SrCa2In2As4 (No. 1) (Cm atomic arrangement) was studied in DFT (PBEsol), where its density equals 4.676 g/cm³ and its mean distance to the nearest neighbour equals 2.725 Å.
Within HSE06 hybrid DFT, YFe2C2 (No. 139) (constrained to the LaFe2C2 lattice) is found to have a calculated band gap of 0.00 eV.
Ag8In2SnPbSb4 (No. 65) was studied in SG4, where its energy of formation equals 0.13 eV/atom.
NiWO4 (nickel tungstate) (No. 13) (ε_biax = +2% in the (010) plane, all other strains zero) was studied in HSE06 hybrid DFT, where its calculated band gap equals 3.46 eV. Measurements on unstrained NiWO4 (wolframite, P2/c) find a band gap of 2.97 eV.
MnCo2Al3 (No. 139) was studied in DFT-LDA, where its density of states within about 0.4 eV of the Fermi level equals 0.682 states/eV per atom, its spin polarisation near the Fermi level equals -41.25 % and its largest spin moment on one atom equals 1.297 μB.
HfSn3SSe7 (No. 156) was studied in r2SCAN+D3(BJ)-ATM+SOC, where its volume equals 25.9 Å³/atom.
ScSeF (P63mc) was studied in TASK, where its hole mass (harmonic mean over directions) equals 1.790 m_e.
H2Zn2O3 (P-3m1) was studied in r2SCAN+rVV10, where its energy of formation equals -1.37 eV/atom.
Within evGW@r2SCAN, Cs3NbO8 (I-42m) (on the lattice of Rb3NbO8) is found to have a calculated band gap of 6.70 eV.
YScNb2Si2 (No. 46) was studied in SevenNet-0 (machine-learned potential) (remark: without LO-TO splitting), where its top optical phonon equals 306 cm-1.
Within WC, CdSnO3 (cadmium metastannate) (No. 167) is found to have a hole mass (harmonic mean over directions) of 2.111 m_e.
Within MACE-MPA-0 (machine-learned potential), Zn4Bi2O (No. 139) is found to have a lowest optical phonon at the zone centre (negative if imaginary) of -53.03 cm⁻¹.
C10H16N4O4 (P21/c) (at 2 GPa) was studied in r2SCAN+D3(BJ), where its volume equals 8.4 Å³/atom. Experiment gives C10H16N4O4 (P21/c) at ambient pressure a volume of 9.65 Å³/atom (diffraction).
Within SevenNet-0 (machine-learned potential), SiGe2 (C2221) is found to have an elastic Debye temperature of 227.7 K.
ScAgZnAl (No. 216) (constrained to the ScCuZnAl lattice) was studied in DFT-LDA, where its density of states within about 0.2 eV of the Fermi level equals 0.275 states/eV per atom and its mean Fermi velocity equals 8.205 10⁵ m/s.
Within r2SCAN meta-GGA, ordered HgSe0.125Te0.875 (No. 25) is found to have a lattice constant a of 4.623 Å, a lattice constant b of 9.253 Å, a lattice constant c of 13.02 Å, a density of 7.681 g/cm³ and a mean distance to the nearest neighbour of 2.807 Å.